crystal & symmetry & system & experiment & theory & remark & result \\
\hline
GaAl3Sb2As2 & P-4m2 & - & - & PET-OMat-S (machine-learned potential) & doubtful & lattice thermal conductivity at 300 K, averaged over x, y and z 19.49 W/(m·K); lattice thermal conductivity κ$_⊥$ (normal to c) at 300 K 22.34 W/(m·K); lattice thermal conductivity κ$_L$ along c at 300 K 13.78 W/(m·K); direction-averaged lattice contribution to the thermal conductivity at 300 K with every element isotopically pure 19.73 W/(m·K) \\
fluorite-type SrCl$_2$ & No. 225 & - & bulk modulus = 34.3 GPa & revPBE+D3 & - & bulk modulus B 36 GPa \\
cubic CuWMoAl & No. 216 & - & - & r2SCAN & - & volume per atom 14.6 Å3/atom \\
rhombohedral LaAlO$_3$ & - & (0001) biaxial strain, ε$_∥$ = +1%, ε$_⊥$ = 0 & unstrained LaAlO3 (perovskite, R-3c): band gap = 5.6 eV & PBE0@PBE & - & theoretical E$_g$ (direct) 6.768 eV \\
tetragonal RuIrCuAg & No. 99 & - & - & PBE & - & DOS within ~0.2 eV of E$_F$ 0.652 states/eV per atom \\
trigonal InAl$_2$P$_2$As & No. 156 & - & - & GFN1-xTB (tight binding) & - & modulus of rigidity (Hill average) 28.14 GPa; isotropic Young's modulus in the Voigt–Reuss–Hill (VRH) scheme 74.12 GPa; elastic stiffness constant C$_{11}$ 109.4 GPa; elastic stiffness constant C$_{12}$ 50.62 GPa; elastic stiffness constant C$_{13}$ 43.06 GPa; elastic stiffness constant C$_{33}$ 116.1 GPa \\
tetragonal ordered SrTe$_{0.5}$Se$_{0.5}$ & No. 123 & - & - & LDA (VWN) & doubtful: it includes the strain energy of another functional's geometry & energy relative to the composition-weighted average of SrSe and SrTe in their Fm$\bar{3}$m forms 41.84 meV/atom \\
InAuPdSn & P3m1 & - & - & PBEsol & - & a-axis length 4.185 Å; unit-cell edge length c 5.486 Å; density ρ 10.71 g/cm³; mean nearest-neighbour distance 2.734 Å \\
trigonal BaV$_2$H$_2$ & No. 164 & - & - & LAK & - & DOS within ~0.2 eV of E$_F$ 0.832 states/eV per atom \\
trigonal RuIr & No. 164 & - & - & r2SCAN & - & DOS within ~0.2 eV of E$_F$ 0.812 states/eV per atom; mean Fermi speed 5.635 10⁵ m/s; direction-averaged Drude plasma frequency 8.186 eV; ħω_p,ab 8.601 eV; c-axis Drude plasma frequency 7.285 eV; mean ρ$_0$ × λ over crystal directions 5.130 10⁻¹⁶ Ω m² \\
zincblende GaAs & - & - & volume = 22.59 Å³/atom (diffraction) & PET-OMAD-S (machine-learned potential) & - & volume per atom 22.7 Å3/atom \\
β-HgS & No. 216 & - & volume = 25.05 Å³/atom (diffraction) & PET-OMAD-S (machine-learned potential) & - & volume per atom 25.3 Å3/atom \\
hexagonal HfAl$_2$ & No. 191 & - & - & PET-MAD-S 1.6 (machine-learned potential) & - & bulk modulus B 118 GPa \\
rhombohedral SrHgO$_2$ & No. 166 & - & SrHgO2 (P3221): volume = 20.14 Å³/atom (diffraction) & PET-OMAD-S (machine-learned potential) & - & volume per atom 19.8 Å3/atom \\
tetragonal WCu$_2$Pt & No. 123 & - & - & PW91 & - & DOS within ~0.2 eV of E$_F$ 1.169 states/eV per atom; mean Fermi speed 2.776 10⁵ m/s \\
W2CSi & P-6m2 & - & - & PET-MAD-S 1.6 (machine-learned potential) & - & volume per atom 12.5 Å3/atom \\
wurtzite SiC & - & ε$_{biax}$ = -0.8% in the (11$\bar{2}$0) plane & unstrained SiC (P63mc): volume = 10.34 Å³/atom (diffraction) & PBEsol & - & volume per atom 10.2 Å3/atom \\
tetragonal InAl$_2$N$_3$ & No. 119 & (001) biaxial strain, ε$_∥$ = -4.5%, ε$_⊥$ = 0 & - & PBEsol & - & total energy per atom referenced to zero strain 65.19 meV/atom; average in-plane stress (tensile positive) -21.17 GPa \\
Ti$_2$AlC MAX phase & - & - & - & PBE & - & DOS within ~0.2 eV of E$_F$ 0.334 states/eV per atom \\
rocksalt KF & - & - & band gap = 10.8 eV (rock salt, mostly low-temperature values) & HSE06 & - & theoretical electronic band gap 8.36 eV \\
tetragonal CaCu$_2$Si$_2$ & No. 139 & - & - & PET-OMAD-S (machine-learned potential) & - & elastic stiffness constant C$_{44}$ 71.31 GPa; Hill-averaged Poisson ratio 0.240; longitudinal wave velocity of the polycrystalline aggregate 6.121 km s⁻¹; transverse acoustic velocity v$_T$ in polycrystalline form 3.582 km s⁻¹; elastic Debye temperature θ$_D$ 472.2 K \\
tetragonal ordered W$_{0.75}$Mo$_{0.25}$ & No. 131 & - & - & PBEsol & - & a-axis length 5.040 Å; unit-cell edge length c 4.995 Å; density ρ 16.95 g/cm³; mean nearest-neighbour distance 2.583 Å \\
wurtzite BP & - & under 8 GPa pressure & BP (F-43m): smallest direct gap = 4.25 eV (film, photo- and electroreflectance) & PBEsol & - & theoretical E$_g$ (direct) 2.703 eV \\
TiCuAl & I4mm & - & - & PBE & - & enthalpy of formation -0.29 eV/atom \\